Calculated properties

[DFT-PBEsol] tetragonal SnLi2Ni5 in I4/mmm, no. 139: lowest zone-centre optic mode frequency (negative when imaginary) = 91.23 cm⁻¹
[DFT-PBEsol] CaRuFeP2 in I-4m2: density of states within about 0.2 eV of the Fermi energy = 0.373 states/eV per atom
[DFT (r2SCAN)] monoclinic Y4Si5Ge in C2/m, no. 12: density of states within about 0.2 eV of the Fermi energy = 0.253 states/eV per atom
[DFT (r2SCAN)] SrCu2GeSe4 in P3221: average volume per atom = 24.1 A^3/atom
[LDA+U] eriochalcite (H4CuO2Cl2), pressurized to 5 GPa: hole eff. mass (directional harmonic avg.) = 0.932 m0, largest on-site spin moment = 0.627 Bohr magnetons
[hybrid DFT (HSE06)] CdVO3 in I4/mcm: magnetic moment = 0.20 μB/atom; vs measured: CdVO3 (Pnma): net moment 0.2 μB/atom (roughly, at 2 K, by SQUID magnetometry, on a polycrystal)
[DFT-PBEsol] trigonal Al3B3Sb4As2 in P3m1, no. 156, -1.6% (0001) biaxial strain: average volume per atom = 21.0 A^3/atom
[v2-sregTM] trigonal GaCoSrO6 in P-31m, no. 162 (remark: doubtful: the cells may be in different spin or electronic states, so their differences needn't come from the stated change): magnetic moment = 0.25 μB/atom
[DFT (r2SCAN)] tetragonal Ga3Co4V in I4/mmm, no. 139: density of states within about 0.4 eV of the Fermi energy = 0.426 states/eV per atom, DOS spin polarization near EF = 26.06 %, largest on-site spin moment = 0.809 Bohr magnetons
[DFT (r2SCAN)] tetragonal WZr4C4 in I4/m, no. 87: elastic stiffness coefficient c33 = 404.1 GPa, elastic stiffness coefficient c44 = 119.3 GPa, Poisson's ratio (Hill) = 0.221, polycrystalline P-wave velocity = 7.084 km s⁻¹, aggregate shear-wave velocity VS = 4.241 km s⁻¹, Debye temperature ΘD from the average sound velocity = 584.3 K
[hybrid DFT (HSE06)] trigonal Cs2ReF6 (cesium hexafluororhenate(IV)) in P-3m1, no. 164, -1.5% (0001) biaxial strain: calculated band-gap energy = 4.23 eV
[SevenNet-0 (machine-learned potential)] monoclinic PtCo2TiSi4 in Pm, no. 6: bulk modulus K = 154 GPa
[hybrid DFT (HSE06)] rhombohedral Ga5In2P6Sb in R3m, no. 160, +1.5% (0001) biaxial strain: ε⊥ (normal to the (0001) plane) = -0.455 %
[TASK] trigonal RuHfBr6 in P-31m, no. 162 (remark: doubtful): hole eff. mass (directional harmonic avg.) = 6.771 m0
[MACE-MPA-0 (machine-learned potential)] rhombohedral HgNaN3O6 in R3, no. 146: lowest zone-centre optic mode frequency (negative when imaginary) = 44.97 cm⁻¹
[SevenNet-l3i5 (machine-learned potential)] monoclinic Ni2PdNbSi4 in Pm, no. 6 (remark: without LO-TO splitting): top zone-centre optical mode = 437 cm⁻¹
[r2SCAN+D3(BJ)] monoclinic ReMo3S6Te2 in Cm, no. 8, pressurized to 6 GPa: density of states within about 0.4 eV of the Fermi energy = 0.235 states/eV per atom
[r2SCAN+D3(BJ)] monoclinic C34H24Te2 in C2/c, no. 15: formation energy = 0.04 eV/atom
[PET-MAD-S 1.6 (machine-learned potential)] monoclinic Nb2Hf2Si3 in C2/m, no. 12: lowest zone-centre optic mode frequency (negative when imaginary) = 103.4 cm⁻¹
[HSE06+D3] triclinic C8H6N2O2S4 in P-1, no. 2: calculated band-gap energy = 1.99 eV
[DFT-PBEsol] H2CoO2, freestanding sheet, ↑↑↓ (remark: doubtful): total energy relative to the calculation initialised with parallel magnetic moments = 59.78 meV per Co atom
[DFT-PBEsol] monoclinic NiMnCoFe in P2/m, no. 10 (remark: not the ground state): average distance from the Mn site to its 12 nearest neighbors = 2.446 Å
[rev-vdW-DF2] trigonal Ce2GeBr2 in P-3m1, no. 164: formation energy = -1.47 eV/atom
[hybrid DFT (HSE06)] rhombohedral BiLuBa2O6 in R-3, no. 148: calculated Eg (direct) = 3.700 eV
[rev-vdW-DF2] orthorhombic CF4 (perfluoromethane) in Cmc2_1, no. 36: average volume per atom = 12.8 A^3/atom; vs measured: CF4 (C2/c): volume 13.28 Å³/atom (diffraction)
[r2SCAN+D3(BJ)] monoclinic V3SSe5 in Cm, no. 8: largest on-site spin moment = 1.120 Bohr magnetons
[HSE06+D3(BJ)] C10H8N2S in P-1, at 3 GPa: calculated band-gap energy = 3.80 eV
[TM] rhombohedral CaBa4Te5 in R-3m, no. 166: electron effective mass = 0.38 m0
[DFT (r2SCAN)] tetragonal Li2RbTlTe2 in P4mm, no. 99 (remark: without LO-TO splitting): top zone-centre optical mode = 321 cm⁻¹
[HSE06+D3] Kr in Fm-3m, at 1.5 GPa: cell length a = 5.426 Å, crystal density = 3.485 g/cm3, avg. NN distance rNN = 3.836 Å, shortest Kr–neighbor distance in the first coordination shell = 3.836 Å, longest Kr–neighbour distance in the first coordination sphere = 3.836 Å, ΔV/V0 = -26.82 %; vs measured: Kr (fcc, Fm-3m) at ambient pressure: a = 5.71 Å, density 3 g/cm³ (85 K, X-ray)
[DFT (r2SCAN)] Hg2Zn3Te5 in I-4m2, -1.5% biaxial strain in the (001) plane: cell length a = 4.370 Å, length of lattice vector c = 32.29 Å, crystal density = 6.652 g/cm3, avg. NN distance rNN = 2.700 Å, shortest Te–neighbor distance in the first coordination shell = 2.647 Å, longest Te–neighbour distance in the first coordination sphere = 2.820 Å
[DFT (r2SCAN)] tetragonal AlFe2Nb in P4/mmm, no. 123: lowest zone-centre optic mode frequency (negative when imaginary) = 177.5 cm⁻¹